Calculated properties

Q: What does PBEsol give for hexagonal close-packed Li?
A: The volume is 20 Å³/atom.
When Li (P63/mmc) is measured, the volume is 21.34 Å³/atom (78 K, diffraction).

Task: estimate the PBE+U result for Ba4 Cr6 O16 W1 [Fmm2].
Answer: volume 20 Å³/atom

Q: What does PBE give for Fe2 Ni1 Pt1 [P2/m] (+3% uniaxial strain along [010])?
A: The volume is 13 Å³/atom.

Task: estimate the r2SCAN+D3(BJ) result for AlB5N6 [P-62m].
Answer: volume 9 Å³/atom

Q: What does PET-OMat-S (machine-learned potential) give for Ag1 Li1 Na6 S4 [C2/m]?
A: The volume is 24 Å³/atom.

Task: estimate the PET-OMat-S (machine-learned potential) result for Ag1 Pd2 Ru1 [Fm-3m].
Answer: volume 16 Å³/atom

Task: estimate the PBE result for C1b MnPtSn (at 6 GPa).
Answer: volume 19 Å³/atom
In the lab, MnPtSn (F-43m) at ambient pressure shows a volume of 20.48 Å³/atom (diffraction).

Q: What does PBEsol give for Pr2O3 [P-3m1]?
A: The volume is 14 Å³/atom.
When Pr2O3 (P321) is measured, the volume is 15.40 Å³/atom (diffraction).

Task: estimate the AM05 result for Fe1 O3 P1 [R3m].
Answer: volume 13 Å³/atom

Q: What does PET-OMAD-S (machine-learned potential) give for O5 Ti1 W1 [Pmc21]?
A: The volume is 16 Å³/atom.

Q: What does rev-vdW-DF2 give for Ga4 Se1 Te5 [R-3m]?
A: The volume is 26 Å³/atom.

Task: estimate the PBE+D3(BJ) result for S8 Sn1 Zr3 [Imm2].
Answer: volume 22 Å³/atom

Q: What does PET-OMat-S (machine-learned potential) give for C2 Sc1 Ta1 [P63/mmc] (+0.5% biaxial strain in the (11-20) plane)?
A: The volume is 12 Å³/atom.

Q: What does SevenNet-0 (machine-learned potential) give for Zr10Al3P3 [P-62m]?
A: The volume is 20 Å³/atom.

Task: estimate the PET-OMat-S (machine-learned potential) result for Mo3CrN4 [P2/m] (+2% biaxial strain in the (001) plane).
Answer: volume 10 Å³/atom

Q: What does PET-MAD-S 1.6 (machine-learned potential) give for Hf1 N7 Nb4 Ta2 [Cm] (-0.5% biaxial strain in the (001) plane)?
A: The volume is 11 Å³/atom.